First-principles data

Formula; Space group; System; Theory; Remark; Result; experimental value
Y2TaNbO8; C2, No. 5; -0.75% [001] uniaxial strain; HSE; -; calculated smallest direct gap 5.483 eV; -
SnSi11; C222; +1.5% biaxial strain in the (001) plane; r²SCAN; -; cell volume per atom 16.6 Å3/atom; -
fluorite titanium(IV) oxide; Fm-3m, No. 225; -; r2SCAN+rVV10; -; calculated smallest direct gap 2.166 eV; TiO2 (anatase, I41/amd): smallest direct gap 3.5 eV
BaSrZr2O6; R3m, No. 160; -; GGA-PBEsol; doubtful; unit-cell edge length c 14.45 Å; -
SiO2 (silicon(IV) oxide); Ama2, No. 40; +2% biaxial strain parallel to (100); GGA-PBEsol; -; CBM effective mass 0.57 m₀; SiO2 (amorphous): electron mass 0.5 m_e (film, tunnelling effective mass, thermally grown thin oxide, Fowler-Nordheim tunnelling)
LiAgS; F-43m, No. 216; -; LDA; -; CBM effective mass 0.10 m₀; -
V4Co7Ge6; Im-3m; -; MACE-MPA-0 (machine-learned potential); -; minimum optical phonon frequency ω_min at the Γ point (imaginary modes negative) 35.37 cm-1; -
Cu2MnSnTe4; I-42m, No. 121; -; GGA-PBEsol; -; "near-Fermi-level density of states (DOS, window half-width ≈ 0.2 eV) 0.282 states/eV per atom; degree of spin polarisation around E_F -0.49 %; maximum site-projected spin moment 3.913 Bohr magnetons"; -
AuCuO4; Amm2; -; GGA-PBE; -; formation energy 0.16 eV atom⁻¹; -
zinc-blende gallium monophosphide; F-43m, No. 216; -2% [110] uniaxial strain; PBE+D3; -; cell volume per atom 20.2 Å3/atom; unstrained GaP (F-43m): volume 20.24 Å³/atom (diffraction)
CuO; P63mc; at 2.5 GPa; LDA; doubtful: it includes the strain energy of another functional's geometry; enthalpy relative to the P63/mmc phase -153.2 meV atom⁻¹; -
MgCd5Se3Te3; P3m1, No. 156; -; GGA-PBEsol; -; bulk modulus 44 GPa; -